Simulation summary

Formula & Symmetry & Case & Functional & Remark & Result & experimental value \\
\hline
tetragonal germania & - & external pressure of 8 GPa & GGA-PBEsol & - & mean electron effective mass 0.25 electron masses & - \\
B2NP & P3m1 & - & LDA & - & elastic constant C44 173.6 GPa; Poisson's ratio (Hill average) 0.168; Vickers hardness (empirical estimate) 29.80 GPa; longitudinal speed of sound in a polycrystal 12.34 km/s; transverse speed of sound in a polycrystal 7.793 km/s; elastic Debye temperature 1250 K & - \\
InAlNSb & P3m1 & - & r²SCAN & doubtful & density of states within about 0.2 eV of the Fermi level 0.158 states/eV per atom; mean Fermi velocity 5.800 10⁵ m/s & - \\
cubic strontium fluoride & Fm$\bar{3}$m & (001) plane strained biaxially by -2.4% & PET-OMat-S (machine-learned potential) & - & volume 16 Å³ per atom & unstrained SrF2 (Fm-3m): volume = 16.26 Å³/atom (diffraction) \\
marcasite iron(II) disulfide & - & -1.5% uniaxial strain parallel to [001] & GGA-PBEsol & - & theoretical band gap 0.8 eV & - \\
white tin (tin) & - & - & r²SCAN & - & density of states within about 0.2 eV of the Fermi level 0.444 states/eV per atom; mean Fermi velocity 13.31 10⁵ m/s; Drude plasma energy (mean over directions) 9.047 eV; Drude plasma energy (in the basal plane) 9.259 eV; Drude plasma energy (along c) 8.606 eV; resistivity times mean free path, ρλ (mean over directions) 8.585 10⁻¹⁶ Ω m² & - \\
B2 WMo & Pm-3m & - & r²SCAN & doubtful & mean Fermi velocity 6.031 10⁵ m/s & - \\
B$_3$NP$_2$ & Imm2 & - & PET-OMat-S (machine-learned potential) & - & elastic Debye temperature 1176 K & - \\
B2AsBi & P-4m2 & - & r²SCAN & - & formation energy 0.4 eV per atom & - \\
Ni$_2$AgGe & Fm$\bar{3}$m & keeping the Ni$_2$AgSn lattice & r²SCAN & - & net magnetic moment 0.0 μB per atom & - \\
B11 TiCu & - & - & LAK & doubtful: it includes the strain energy of another functional's geometry & formation energy -0.1 eV per atom & formation enthalpy = -19.2 kJ/mol (powder, high-temperature calorimetry) \\
TlBiTe2 & R-3m & - & PET-OMAD-S (machine-learned potential) & - & bulk modulus 32 GPa & - \\
B2 ZrRu & Pm-3m & +3% biaxial strain in the (001) plane & r²SCAN & - & volume 18 Å³ per atom & unstrained ZrRu (Pm-3m): volume = 17.16 Å³/atom (diffraction) \\
Heusler LiNi$_2$Sn & - & keeping the MgNi$_2$Sn lattice & r²SCAN & - & density of states within about 0.2 eV of the Fermi level 0.677 states/eV per atom; mean Fermi velocity 4.686 10⁵ m/s; spin polarisation near the Fermi level -26.62 %; largest spin moment on one atom 0.185 μB & - \\
rock-salt CaSe & Fm-3m & - & AM05 & - & theoretical smallest direct gap 2.867 eV & smallest direct gap = 4.9 eV (NaCl structure, 2 K, at X) \\
TaHf$_2$C$_3$ & P$\bar{3}$m1 & - & GGA-PBEsol & - & bulk modulus 281 GPa & - \\
perovskite potassium zinc fluoride & Pm$\bar{3}$m & - & PET-OMAD-S (machine-learned potential) & - & longitudinal speed of sound in a polycrystal 5.577 km/s; transverse speed of sound in a polycrystal 3.002 km/s; elastic Debye temperature 420.9 K & longitudinal speed of sound = 5.733 km/s (cubic perovskite, 295 K, isotropic Hill average of measured single-crystal elastic constants, ultrasonic pulse), transverse speed of sound = 3.121 km/s (cubic perovskite, 295 K, isotropic Hill average of measured single-crystal elastic constants, ultrasonic pulse), Debye temperature = 438 K (295 K, from elastic constants, VRH average of room-temperature elastic constants of Rousseau et al.) \\
CdCu$_2$S$_2$ & I4/mmm & - & r²SCAN & - & formation energy -0.2 eV per atom & - \\
zinc-blende AlAs & F-43m & +2% biaxial strain in the (111) plane & GGA-PBEsol & - & mean electron effective mass 0.32 electron masses & unstrained AlAs (zincblende, F-43m): electron mass = 0.35 m_e (X minimum) \\
Pt & Fm-3m & - & r²SCAN & doubtful & resistivity at 300 K 10 μΩ cm & resistivity = 10.6 μΩ cm (bulk) \\
TiWMoAl & F$\bar{4}$3m & - & GGA-PBE & - & density of states within about 0.2 eV of the Fermi level 1.024 states/eV per atom; mean Fermi velocity 2.522 10⁵ m/s & - \\
TiAgCuRu & P4mm & - & GGA-PBEsol & - & lowest optical phonon at the zone centre (negative if imaginary) 117.9 cm⁻¹ & - \\
MgZnO2 & P-6m2 & - & GGA-PBE & - & lowest optical phonon at the zone centre (negative if imaginary) 192.9 cm⁻¹ & - \\
hexagonal close-packed rhenium & - & - & AM05 & - & density of states within about 0.2 eV of the Fermi level 0.849 states/eV per atom; mean Fermi velocity 5.481 10⁵ m/s & - \\
CuAu-ordered Ga$_2$PAs & P$\bar{4}$m2 & -3% (001) biaxial strain, out-of-plane dimension fixed & GGA-PBEsol & - & theoretical band gap 0.8 eV & unstrained Ga2PAs (alloy, F-43m): band gap = 2.0 eV (300 K) \\
hexagonal molybdenum phosphide & - & +0.8% uniaxial strain parallel to [0001] & r²SCAN & - & resistivity at 300 K 11 μΩ cm & - \\
HfTiWC2 & R3m & - & GGA-PBE & - & density of states within about 0.2 eV of the Fermi level 0.295 states/eV per atom & - \\
La$_2$O$_2$Te (lanthanum oxytelluride) & I4/mmm & - & PET-OMAD-S (machine-learned potential) & - & volume 21 Å³ per atom & volume = 22.13 Å³/atom (diffraction) \\
cubic BAs & F-43m & -1.5% biaxial strain in the (001) plane & LDA & - & hole mass (harmonic mean over directions) 0.238 m_e; energy relative to the unstrained cell 6.240 meV/atom; mean in-plane stress, positive in tension -5.160 GPa & - \\
bcc tantalum & - & - & GGA-PBEsol & - & highest zone-centre vibration of the computed cell 169.3 cm⁻¹; Poisson's ratio (Hill average) 0.345; longitudinal speed of sound in a polycrystal 4.253 km/s; transverse speed of sound in a polycrystal 2.068 km/s; elastic Debye temperature 265.6 K & Poisson's ratio = 0.35 (annealed), longitudinal speed of sound = 4.1 km/s (polycrystal, 293 K), transverse speed of sound = 2036 m/s (293 K), Debye temperature = 247 K (extrapolated to infinite temperature) \\
B1 zirconium nitride & - & (001) plane strained biaxially by +1.2% & LDA+SOC & - & theoretical band gap 0.0 eV & unstrained ZrN (NaCl type, Fm-3m): band gap = 0 eV (a metal, no gap) \\
ReSTe & F-43m & - & PET-OMAD-S (machine-learned potential) & without LO-TO splitting & highest zone-center phonon frequency 427 cm⁻¹ & - \\